DFT results

GGA-PBE gives hexagonal antiperovskite Ba3NSb (remark: doubtful) a unit-cell parameter c of 6.698 Å and an average nearest-neighbor distance ⟨dNN⟩ of 2.910 Å. As measured, Ba3NSb (P63/mmc) has a = 7.533, c = 6.644 Å (Guinier powder XRD). PBE+D4 predicts that wurtzite InN (11-20) (P63mc) (7.1 Å thick film) has an electron affinity of 4.8 eV. As measured, InN (P63mc) has an electron affinity of 5.8 eV. LDA predicts that a sheet of AlIn4GaTe3Se3 has a calculated VBM–CBM gap of 1.3 eV. HSE predicts that GeSi3 (100) (C2/m) (18.9 Å film with H-terminated surfaces) has an electron affinity of 3.6 eV. HSE predicts that GeSi2N4 (010) (P21/m) (4.4 Å thick film) has a calculated smallest valence-to-conduction band gap at the same k-point of 1.915 eV. HSE06@PBE gives Cd3Se2Te (110) (Cmc21) (4.3 Å thick film) a calculated smallest valence-to-conduction band gap at the same k-point of 2.921 eV. PET-OMat-S+D3(BJ) (machine-learned potential) predicts that Cs4SnPb3Br12 (Im-3m) has a GH of 8.48 GPa, a Hill Young's modulus EH of 22.40 GPa, a maximum phonon frequency at Γ (simulation cell) of 166.5 cm⁻¹, an isotropic Poisson ratio (VRH) of 0.321, an isotropic aggregate VP of 2.673 km s⁻¹ and a transverse elastic wave velocity in the polycrystal of 1.372 km s⁻¹. GGA-PBE predicts that SnGeSTe (11-20) (R3m) (4.1 Å thick film) (remark: doubtful: it includes the strain energy of another functional's geometry) has a surface formation energy of 0.1 J m-2. r²SCAN gives TiMoC (I-4m2) a lattice parameter a of 4.266 Å and a unit-cell parameter c of 8.535 Å. vdW-DF-cx gives NbS2Cl2 (C2/m) a calculated largest energy gap near the Fermi level of 1.338 eV and a calculated HOMO-LUMO gap of 1.338 eV. Experiment gives it a band gap of 1.89 eV (single crystal, 298 K, indirect, optical absorption). GGA-PBE predicts that the (110) surface of LaH3 (Fm-3m) (9.8 Å film) has an extent of the slab's atomic coordinates along the surface normal of 8.219 Å and a min. internuclear distance of 2.192 Å. PET-OMAD-S (machine-learned potential) gives Na4Ag4Se2TeS (I4mm) an E_f of -0.6 eV per atom. GGA-PBE predicts that Ti3Cr2N5 (C2/m) has a spin polarization near EF of -4.62 % and a maximum local spin moment of 2.667 Bohr magnetons. r²SCAN predicts that CrTiN2 (P4/mmm) has a DOS near EF (about ±0.4 eV) of 0.309 states/eV per atom, a spin polarization near EF of -14.21 % and a maximum local spin moment of 2.703 Bohr magnetons. LDA gives hexagonal MoSi2 (11-20) (8.4 Å thick film) a work function Φ of 4.8 eV. In the lab, MoSi2 (I4/mmm) shows a work function of 4.73 eV. GGA-PBE predicts that TaNbO5 (Pm) has a lattice parameter a of 3.867 Å, a length of lattice vector b of 3.881 Å and a unit-cell parameter c of 6.839 Å.